Simulation summary

Compound, Symmetry, Method, Remark, Highest optical phonon frequency at Γ [1/cm], experimental value
RuCoAl2, P4/mmm, SevenNet-0 (machine-learned potential), without LO-TO splitting, 359, -
MnRuP2, P21/m, PET-OMat-S (machine-learned potential), without LO-TO splitting, 426, -
Sn3S4Se2, Cm, PET-OMAD-S+D3(BJ) (machine-learned potential), without LO-TO splitting, 316, -
ordered In0.8Ga0.2As, Imm2, DFT (PBE), without LO-TO splitting, 231, "In0.8Ga0.2As (alloy, F-43m): highest zone-centre phonon = 250 cm⁻¹ (far-infrared reflectivity)"
PbCdSe2, R-3m, DFT (PBEsol), without LO-TO splitting, 152, -
ordered GaP0.4As0.6, Cm, MACE-MPA-0 (machine-learned potential), without LO-TO splitting, 345, -
In2GaAl2Sb5, R3m, PET-MAD-S 1.6 (machine-learned potential), without LO-TO splitting, 317, -
TiPtSi2, Pmn21, PET-OMAD-S (machine-learned potential), without LO-TO splitting, 383, -
ordered InSe0.5S0.5, R3m, SevenNet-l3i5+D3(BJ) (machine-learned potential), without LO-TO splitting, 263, -
Ta2NbSi6, C222, DFT (PBEsol), without LO-TO splitting, 408, -
ordered Ga0.6Al0.4P0.6As0.4, R3m, PET-OMat-S (machine-learned potential), without LO-TO splitting, 435, -
CoCu5, P2/m, MACE-MPA-0 (machine-learned potential), without LO-TO splitting, 237, -